orthorhombic ordered Hf₀.₂₅Ti₀.₇₅O₂ (Immm)
functional: r2SCAN
calculated largest eigenvalue gap in the neighborhood of the Fermi level: 2.371 eV
calculated occupied-unoccupied gap: 2.371 eV

BiSbTe3 (C2/m)
functional: HSE06
calculated largest eigenvalue gap in the neighborhood of the Fermi level: 0.328 eV
calculated occupied-unoccupied gap: 0.328 eV

rhombohedral LaYAl₂O₆ (R32), neutral Y antisite on the La site (YLa), supercell of 40 atoms
functional: PBE0@PBE
calculated largest eigenvalue gap in the neighborhood of the Fermi level: 7.555 eV
calculated occupied-unoccupied gap: 7.555 eV

monoclinic LuInTa₂O₈ (P2), Lu-site Sc (ScLu), site fraction 1/4
functional: r²SCAN+D3(BJ)
calculated largest eigenvalue gap in the neighborhood of the Fermi level: 4.216 eV
calculated occupied-unoccupied gap: 4.216 eV

WMoSe4 (P-6m2), neutral Se vacancy (next to 3 Mo), 24-atom cell
functional: GFN1-xTB (tight binding)
calculated largest eigenvalue gap in the neighborhood of the Fermi level: 0.283 eV
calculated occupied-unoccupied gap: 0.283 eV
expt.: Mo0.5W0.5Se2 (monolayer, P63/mmc): optical gap 1.65 eV (monolayer, 12 K, photoluminescence)

β-silicon nitride (P6₃/m), neutral O interstitial defect (Oᵢ), supercell of 28 atoms
functional: r2SCAN
calculated largest eigenvalue gap in the neighborhood of the Fermi level: 4.350 eV
calculated occupied-unoccupied gap: 4.350 eV
expt.: undoped Si3N4 (Fd-3m): band gap 5.05 eV

3C-SiC (F-43m)
functional: HSE06
calculated largest eigenvalue gap in the neighborhood of the Fermi level: 2.254 eV
calculated occupied-unoccupied gap: 2.254 eV
expt.: band gap 2.2 eV (3C, bulk)

perovskite KNiF3 (Pm-3m)
functional: HSEsol
calculated largest eigenvalue gap in the neighborhood of the Fermi level: 5.962 eV
calculated occupied-unoccupied gap: 5.962 eV
largest local spin magnetic moment μ_spin: 1.737 Bohr magnetons
expt.: band gap 6.2 eV (cubic perovskite, approximate value), ordered moment 2.2 μB (perovskite, for Ni)

cubic ordered Cs₀.₇₅Rb₀.₂₅F (Pm3̄m), Rb-site Ag (AgRb), site fraction 1/4
functional: HSEsol
calculated largest eigenvalue gap in the neighborhood of the Fermi level: 5.352 eV
calculated occupied-unoccupied gap: 5.352 eV

InAl3O6 (R3)
functional: RPBE
calculated largest eigenvalue gap in the neighborhood of the Fermi level: 3.853 eV
calculated occupied-unoccupied gap: 3.853 eV

orthorhombic BaThBr₆ (Pmma), Th-site Y (YTh), site fraction 1/4
functional: rVV10
calculated largest eigenvalue gap in the neighborhood of the Fermi level: 2.370 eV
calculated occupied-unoccupied gap: 0.000 eV

rhombohedral InAlO₃ (R32)
functional: PBE+D3(BJ)
calculated largest eigenvalue gap in the neighborhood of the Fermi level: 2.516 eV
calculated occupied-unoccupied gap: 2.516 eV